Crystal	Space group	System	Functional	Average volume per atom [Å³/atom]	experimental value
La3Ti2RuO9	P4/mmm	at 16 GPa	LDA	11.0	-
chalcopyrite AgAlSe2	I-42d	+3% biaxial strain in the (110) plane	PET-MAD-S 1.6 (machine-learned potential)	25.4	unstrained AgAlSe2 (I-42d): volume 23.83 Å³/atom (diffraction)
orthorhombic NiPtCoFe	Pmmm, No. 47	-	LDA	11.6	-
Hf3Zr2C2N3	R3m	+0.8% biaxial strain in the (0001) plane	PW91	12.5	-
trigonal AlGa₃P₄	P3m1, No. 156	-	GFN1-xTB (tight binding)	22.2	-
monoclinic Mg₂GeSiN₄	Pc, No. 7	+0.8% uniaxial strain along [100]	GGA-PBEsol	11.3	-
monoclinic ZnMg₂O₃	C2/m, No. 12	-2% biaxial strain in the (001) plane	GGA-PBEsol	9.2	-
In3PAsSb	P3m1	-	GGA-PBE	30.8	-
rhombohedral ScAuNI	R3m, No. 160	-	r2SCAN+rVV10	19.0	-
L12 MnNi3	Pm-3m	-	SevenNet-l3i5 (machine-learned potential)	11.3	volume 11.60 Å³/atom (diffraction)
CuC5N3H4S	P21	at 4 GPa	PBE+D3(BJ)	9.8	CuC5N3H4S (P21) at ambient pressure: volume 12.08 Å³/atom (293 K, diffraction)
TaIrS4	Pmn21	+0.8% biaxial strain in the (001) plane	PBE+D3(BJ)	18.8	-
orthorhombic GaIn₃P₄	Cmmm, No. 65	-	r²SCAN	19.8	-
rhombohedral Co₈NbTaTi₂	R3m, No. 160	at 7.5 GPa	r²SCAN	11.9	-
tetragonal TiHf₂CN₂	I4mm, No. 107	+1% biaxial strain in the (001) plane	MACE-MPA-0 (machine-learned potential)	11.4	-
tetragonal WPbBa₂O₆	I4/m, No. 87	-	GGA-PBEsol	15.9	-
ReSeO6	P6/mmm	at 1.5 GPa	SevenNet-l3i5 (machine-learned potential)	14.0	-
rhombohedral TiHf₄C₂N₃	R3m, No. 160	-1.5% uniaxial strain along [0001]	GGA-PBEsol	11.3	-
orthorhombic PbSiGe₂	Pmm2, No. 25	+1.5% uniaxial strain along [100]	rev-vdW-DF2	27.4	-
monoclinic Ni₂PdRuGe₄	Pm, No. 6	-2.25% biaxial strain in the (001) plane	GGA-PBE	14.7	-
cubic W₂Zr	Fd3̄m, No. 227	+1.5% biaxial strain in the (001) plane	PET-MAD-S 1.6 (machine-learned potential)	18.9	unstrained W2Zr (Fd-3m): volume 18.40 Å³/atom (diffraction)
orthorhombic barium tin oxide	Imma, No. 74	-	MACE-MPA-0 (machine-learned potential)	14.6	BaSnO3 (Pm-3m): volume 13.87 Å³/atom (diffraction)
tetragonal Cd₂SO	P4/mmm, No. 123	+1% biaxial strain in the (110) plane	GGA-PBE	17.6	-
cubic titania	Fd3̄m, No. 227	-	SevenNet-0 (machine-learned potential)	24.8	TiO2 (P42/mnm): volume 10.39 Å³/atom (diffraction)
trigonal AlGa₂As₃	P3m1, No. 156	-	GGA-PBEsol	23.0	-
rock-salt cesium chloride	-	-	PBE+D3(BJ)	42.3	volume 43.24 Å³/atom (diffraction)
orthorhombic SnNiCu₂	Amm2, No. 38	-	GGA-PBEsol	13.3	SnNiCu2 (Fm-3m): volume 13.26 Å³/atom (diffraction)
Ti3SnS8	P-4m2	at 10 GPa	SevenNet-0 (machine-learned potential)	17.2	-
rhombohedral GaAlIn₂O₆	R3, No. 146	-2% biaxial strain in the (0001) plane	PET-OMat-S (machine-learned potential)	10.8	-
hexagonal MoTaS₄	P6̄m2, No. 187	-	optB88-vdW	19.1	-
half-Heusler BiPtLu	F4̄3m, No. 216	-	r²SCAN	24.3	-
monoclinic Sb₄Se₃Te₃	Pm, No. 6	-3% uniaxial strain along [100]	LDA	29.4	-